In the lab, AlN (P63mc) at ambient pressure shows an electronic permittivity of 4.6. AlN (space group Fm-3m) (at 3 GPa) was studied in PBE, where its mean clamped-ion dielectric constant equals 5.154.

Within AM05, orthorhombic Pt<sub>10</sub>AuAlP<sub>2</sub> (space group Pmmm) (+0.75% biaxial strain in the (001) plane) is found to have a computed energy gap of 0.00 eV.

Within MACE-MPA-0 (machine-learned potential), cubic HgY (space group Pm-3m) is found to have a bulk elastic modulus of 63 GPa.

PbMn3SnO9 (space group Cc) was studied in r²SCAN, where its net spin moment equals 0.50 Bohr magnetons per atom.

Within HSE06, an atomically thin sheet of VBr<sub>3</sub> (+0.5% biaxial strain in its plane) is found to have a largest on-site spin moment of 1.910 μ_B.

Within SevenNet-l3i5 (machine-learned potential), monoclinic Sc<sub>5</sub>Al<sub>2</sub>As<sub>7</sub> (space group C2/m) is found to have a G<sub>VRH</sub> of 33.43 GPa, a Hill Young's modulus E<sub>H</sub> of 88.34 GPa, a ν (Hill average) of 0.321, a longitudinal sound speed in the polycrystalline material of 5.183 km/s, a polycrystalline shear wave velocity of 2.659 km/s and a θ<sub>D</sub>^el of 325.8 K.

Within PBEsol, orthorhombic Sc<sub>2</sub>InN<sub>3</sub> (space group Immm) (-1.2% biaxial strain in the (001) plane) (remark: without LO-TO splitting) is found to have a maximum zone-center phonon frequency (no LO-TO splitting) of 552 cm⁻¹.

Within r²SCAN, a sheet of MgSnS2 (+4% uniaxial strain along a shortest lattice vector) is found to have an electron effective mass of 0.48 mₑ.

tetragonal SrMgTe<sub>2</sub> (space group P4/mmm) was studied in MACE-MPA-0 (machine-learned potential), where its V/N equals 33.1 Å³/atom.

Within LAK, WMoSi4 (space group Cmme) is found to have a density of states within about 0.4 eV of the Fermi energy of 0.080 states/eV per atom.

Within r²SCAN, tetragonal Mg<sub>2</sub>HfZrO<sub>6</sub> (space group P4/mmm) (remark: doubtful) is found to have a hole effective mass m<sub>h</sub>* harmonically averaged over directions of 1.624 mₑ.

Measurements on TiO2 (anatase, I41/amd) at ambient pressure find a hole mass of 0.8 m_e. Within PBE, cubic TiO<sub>2</sub> (space group Fd-3m) (at 3 GPa) (remark: doubtful) is found to have a hole effective mass m<sub>h</sub>* harmonically averaged over directions of 1.309 mₑ.

rhombohedral ordered Ga<sub>1.5</sub>Al<sub>0.5</sub>O<sub>3</sub> (space group R3) was studied in PBEsol, where its V/N equals 9.4 Å³/atom.

Ni2Al3Ge (space group Fd-3m) was studied in PBE, where its cell parameter a equals 11.01 angstrom.

trigonal CoAl (space group P-3m1) was studied in PBEsol, where its V/N equals 12.8 Å³/atom.

cubic CsPbBr<sub>3</sub> was studied in PBEsol, where its E<sub>f</sub> equals -1.40 eV/atom.

As measured, CsPbCl3 (Pm-3m) has a = 5.605 Å (diffraction) and a density of 4.168 g/cm³ (cubic perovskite, 323 K, X-ray). Within PBE, cubic CsPbCl3 (space group Pm-3m) is found to have a cell parameter a of 5.725 angstrom, a calculated density of 3.950 g/cm³, an avg. NN distance r<sub>NN</sub> of 3.100 angstrom, a smallest first-neighbour distance of cesium of 4.049 angstrom and a longest Cs bond length in the first coordination shell of 4.049 angstrom.

orthorhombic Li<sub>3</sub>TaO<sub>4</sub> (space group Pmn2<sub>1</sub>) was studied in PBE, where its calculated density equals 4.746 g/cm³, its avg. NN distance r<sub>NN</sub> equals 1.913 angstrom, its cell parameter a equals 6.559 angstrom, its lattice parameter b equals 5.655 angstrom, its lattice constant c equals 5.014 angstrom and its avg. NN distance at the Ta site (4 neighbors) equals 1.874 angstrom.

Ru5Si3 (space group Pbam) (-2.4% uniaxial strain along [001]) was studied in PET-OMat-S (machine-learned potential), where its V/N equals 13.1 Å³/atom.

Within PBE0@PBE, orthorhombic SnSi<sub>5</sub>Ge<sub>6</sub> (space group Pmm2) (-0.75% uniaxial strain along [010]) (remark: doubtful: the step to a band edge, which was taken from another method's bands, may not hold here) is found to have a computed energy gap of 1.42 eV.

Mn3Ni3AsP2 (space group P-6) was studied in SevenNet-l3i5 (machine-learned potential) (remark: not the ground state; without LO-TO splitting), where its maximum zone-center phonon frequency (no LO-TO splitting) equals 397 cm⁻¹.

orthorhombic BaSrZr<sub>2</sub>O<sub>6</sub> (space group Amm2) was studied in HSE06, where its computed smallest direct gap equals 5.176 eV.

Within r²SCAN, trigonal Si<sub>3</sub>Ge<sub>2</sub>Sn (space group P3m1) (+1% biaxial strain in the (0001) plane) (remark: without LO-TO splitting) is found to have a maximum zone-center phonon frequency (no LO-TO splitting) of 468 cm⁻¹.

Within WC, tetragonal BaHg<sub>2</sub>As<sub>2</sub> (space group I4/mmm) (+2.4% uniaxial strain along [110]) is found to have a V/N of 25.2 Å³/atom.

tetragonal LuFe<sub>2</sub>Si<sub>3</sub> (space group I4/mmm) was studied in PBE, where its cell parameter a equals 3.874 angstrom and its lattice constant c equals 23.87 angstrom.

Within PBE, orthorhombic Ni<sub>3</sub>Cu<sub>3</sub>Sn<sub>2</sub> (space group Pmm2) (+3.6% uniaxial strain along [001], other dimensions held) is found to have a density of states within about 0.2 eV of the Fermi energy of 0.593 states/eV per atom, a strain energy of 8.448 meV/atom and a uniaxial stress (tension positive) of 5.214 GPa.

Within CHGNet 0.3.0 (machine-learned potential), cubic Mg<sub>3</sub>Tm (space group Pm-3m) is found to have a V/N of 24.8 Å³/atom.

Within PBE+U, monoclinic Li<sub>2</sub>Ni<sub>3</sub>VO<sub>8</sub> (space group P2/c) is found to have a net spin moment of 0.21 Bohr magnetons per atom.

Experimentally, WO3 (P21/c) has a smallest direct gap of 3.5 eV (direct optical gap, photoelectrochemical). ReO3-type WO<sub>3</sub> was studied in PBEsol, where its computed smallest direct gap equals 1.619 eV.

MnFePtNi (space group Pmmm) was studied in SevenNet-l3i5 (machine-learned potential), where its G<sub>VRH</sub> equals 55.12 GPa, its Hill Young's modulus E<sub>H</sub> equals 148.0 GPa, its ν (Hill average) equals 0.343, its longitudinal sound speed in the polycrystalline material equals 4.391 km/s, its polycrystalline shear wave velocity equals 2.149 km/s and its θ<sub>D</sub>^el equals 308.2 K.

rhombohedral ordered In<sub>0.5</sub>Al<sub>1.5</sub>O<sub>3</sub> (space group R3) (+1.5% biaxial strain in the (10-10) plane) was studied in PET-MAD-S 1.6+D3(BJ) (machine-learned potential), where its strain energy equals 5.384 meV/atom and its average in-plane normal stress (+ tensile, − compressive) equals 6.035 GPa.

Within HSE06@PBE, Mg3ZnS4 (space group Pm-3m) is found to have a computed smallest direct gap of 1.206 eV.